Calculated properties

Formula & Space group & System & Method & Volume [Å³ per atom] & experiment \\
\hline
ordered Ga0.4Al0.6Sb0.8As0.2 & R3m, No. 160 & - & PBE & 29 & - \\
Li3Fe3TeO8 & R-3m & +1.6% uniaxial strain along [0001] & CHGNet 0.3.0 (machine-learned potential) & 11 & - \\
Co3PdSi4 & R3, No. 146 & - & r2SCAN & 11 & - \\
Co2CrGa & Fm-3m & - & r2SCAN & 11 & volume = 12.23 Å³/atom (diffraction) \\